Computed values

crystal  space group  system  method  result  measured
zirconium tungsten oxide ZrW₂O₈  P2₁3  -  B3LYP  calculated smallest direct gap 5.57 eV  band gap = 4.0 eV
pyrite FeS₂  Pa3̄  structure relaxed at the r²SCAN level  HSE06 with spin-orbit coupling  calculated smallest direct gap 2.20 eV  -
magnesium niobium oxide Mg₄Nb₂O₉  P3̄c1  -  hybrid DFT (HSE06)  formation energy from the elements -2.8 eV/atom  formation enthalpy = -4424 kJ/mol (powder, DSC heat of reaction of MgO with Nb2O5)
zinc-blende CuCl  F-43m  -  vdW-DF3-opt2  Γ-point TO mode frequency 152 1/cm  zone-centre TO phonon = 181 cm⁻¹ (single crystal)
cubic BaSnO₃  -  -  HSEsol  calculated smallest direct gap 3.29 eV  smallest direct gap = 3.57 eV (cubic perovskite, single crystal, 300 K, STEM-EELS)
K2EuSiSe5  P21/c  -  revPBE+D3  length of lattice vector a 11.585 Å; unit-cell parameter b 9.672 Å; unit-cell edge length c 8.733 Å; β 91.15 deg  -
LuNi₂B₂C  I4/mmm  -  r2SCAN+rVV10  isotropic modulus of rigidity 84.8 GPa; isotropic Young's modulus 224 GPa; Poisson's ratio of a randomly oriented polycrystal 0.321; second-order elastic constant C11 310 GPa; second-order elastic constant C12 178 GPa; second-order elastic constant C13 139 GPa  C11 = 293.9 GPa (77 K, ultrasonic phase method), C12 = 163.4 GPa (77 K, ultrasonic phase method)
Na₂Mg(CO₃)₂  R3̄  -  r2SCAN+rVV10  energy of cohesion 5.40 eV/atom  -